rVV10 predicts that CuC2N2S2 in P-1 (remark: not the ground state) has a volume of 17.3 Å³ per atom. In experiments on it, the volume is 17.25 Å³/atom (300 K, diffraction). SevenNet-0 (machine-learned potential) predicts that orthorhombic B2Ga3P5 in Imm2 has a volume of 16.6 Å³ per atom.